Computed values

Ag3AuSe2 [R32], +1% uniaxial strain along [11-20] by r2SCAN (remark: without LO-TO splitting) -> top optical phonon 203 cm⁻¹
Cd4BeS5 [No. 119] by PBEsol -> elastic constant C13 59.18 GPa, elastic constant C33 93.32 GPa, elastic constant C44 28.44 GPa, Poisson's ratio (Hill average) 0.354, longitudinal speed of sound in a polycrystal 4.538 km/s, transverse speed of sound in a polycrystal 2.155 km/s
Rh3Pd3Zn3InGa2 [No. 35] by r2SCAN -> energy of formation -0.6 eV per atom
BaPdO3 [No. 12] by PBEsol -> energy of formation -1.6 eV per atom
Ru4PtAl5 [No. 123] by WC -> theoretical band gap 0.0 eV
Mn3Si (trimanganese silicide) [No. 221] by r2SCAN -> volume 12 Å³ per atom [experimental value: Mn3Si (Fm-3m): volume 11.67 Å³/atom (diffraction)]
NbNi2Ga [P4/mmm] by HSE06 -> theoretical band gap 0.0 eV [experimental value: NbNi2Ga (Fm-3m): band gap 0 eV (a metal, no gap)]
SrCaRh2Sn2 [Imma] by MS0 (remark: doubtful: it includes the strain energy of another functional's geometry) -> energy of formation -0.7 eV per atom
SnGe6Si [P3m1], at 1.5 GPa by PET-MAD-S 1.6 (machine-learned potential) -> volume 24 Å³ per atom
ZnBeSe2 [I-42d], +1.5% shear strain between [110] and [001] by PBEsol -> static permittivity 9
CrGe4 [No. 229] by LAK -> net moment 0.5 μB per atom
Ti3Co2Cu [No. 123], biaxial ε∥ = +1.5%, (001) plane by r2SCAN -> density of states within about 0.2 eV of the Fermi level 0.635 states/eV per atom, spin polarisation near the Fermi level 35.76 %, largest spin moment on one atom 1.510 μB, energy relative to the unstrained cell 3.775 meV/atom, mean in-plane stress, positive in tension 3.025 GPa
SrBaSi [P42/mmc] by r2SCAN -> density 3.497 g/cm³, mean distance to the nearest neighbour 3.392 Å, lattice constant a 5.554 Å, lattice constant c 7.789 Å, mean distance from the Ba site to its 4 nearest neighbours 3.392 Å
AlP (aluminum phosphide) [No. 136], biaxial ε∥ = +1%, (100) plane by PBEsol -> theoretical band gap 1.6 eV [experimental value: unstrained AlP (zincblende, F-43m): band gap 2.45 eV (298 K, indirect)]
YCuIn [No. 194] by SCAN+rVV10 -> volume 21 Å³ per atom
Cs2K2Mg4SbAs3 [I4mm], +1.5% biaxial strain in the (001) plane by PET-OMAD-S (machine-learned potential) -> energy relative to the unstrained cell 2.022 meV/atom, mean in-plane stress, positive in tension 0.694 GPa
GeTa2C2Sn [I-4m2] by PBEsol -> density of states within about 0.2 eV of the Fermi level 0.826 states/eV per atom
2H-YCuO2, +1.6% [0001] uniaxial strain, lateral dimensions fixed by MS-B86bl -> theoretical band gap 2.6 eV [experimental value: unstrained YCuO2 (phase not stated): optical gap 3.5 eV]
Zn2SnSiN4 [No. 82] by PBEsol -> lowest optical phonon at the zone centre (negative if imaginary) 156.7 cm⁻¹, mean electronic relative permittivity 6.315, mean lattice thermal conductivity at 300 K 39.68 W/(m K), lattice thermal conductivity across the c axis at 300 K 39.72 W/(m K), lattice thermal conductivity along the c axis at 300 K 39.59 W/(m K), mean lattice thermal conductivity at 300 K with a single isotope of each element 43.65 W/(m K)
Pb2Ge3 [No. 166], fixed Sn2Ge3 cell by HISS -> theoretical band gap 0.0 eV
Pd3PtSn4 [No. 6] by r2SCAN -> volume 20 Å³ per atom
In4PAsSb2 [P3m1] by PET-OMat-S (machine-learned potential) -> shear modulus (Hill average) 20.05 GPa, Young's modulus (Hill average) 51.83 GPa, elastic constant C11 69.51 GPa, elastic constant C12 31.57 GPa, elastic constant C13 22.14 GPa, elastic constant C33 84.49 GPa
KRbTl2O2 [No. 8], biaxial ε∥ = -0.8%, (010) plane by HSE06 -> theoretical smallest direct gap 2.572 eV
Zr3SeS [No. 63] by PBEsol -> volume 20 Å³ per atom
AcAg2BS4 [No. 23] by DD-PBE0 -> theoretical band gap 1.5 eV
Sr2CdB2O6 [No. 12] by SCAN (remark: doubtful: it includes the strain energy of another functional's geometry) -> energy of formation -2.8 eV per atom
Hf4ZrS9Te [No. 156], uniaxially strained by -1.5% along [11-20] by rVV10 -> density of states within about 0.4 eV of the Fermi level 0.195 states/eV per atom, energy relative to the unstrained cell 1.896 meV/atom, uniaxial stress, positive in tension -1.798 GPa
Pt3Zn5 [No. 65] by MACE-MPA-0 (machine-learned potential) (remark: without LO-TO splitting) -> top optical phonon 199 cm⁻¹
Rb3SeO4H [No. 215] by SG4 -> elastic constant C44 13.00 GPa, Poisson's ratio (Hill average) 0.262, longitudinal speed of sound in a polycrystal 3.323 km/s, transverse speed of sound in a polycrystal 1.888 km/s, elastic Debye temperature 222.3 K
KNa2LaI6 [R3] by HSE06+BSE (remark: doubtful) -> binding energy of the lowest direct exciton 1.374 eV, energy of the lowest bright exciton 3.274 eV, refractive index at 589 nm with excitons 2.014
Ag5Sn [No. 155], biaxial ε∥ = +3.6%, (10-10) plane by r2SCAN -> lowest optical phonon at the zone centre (negative if imaginary) 44.46 cm⁻¹
AgTi5 [P-6m2] by PBEsol -> density of states within about 0.2 eV of the Fermi level 1.078 states/eV per atom, elastic constant C11 130.1 GPa, elastic constant C12 134.1 GPa, elastic constant C13 79.82 GPa, elastic constant C33 206.6 GPa, elastic constant C44 39.15 GPa